Benchmark for Yb2Ge (Pnma)

Volume
- calculated, DFT (r2SCAN): 25.73 Å³/atom
- expt.: 27.43 Å³/atom (diffraction)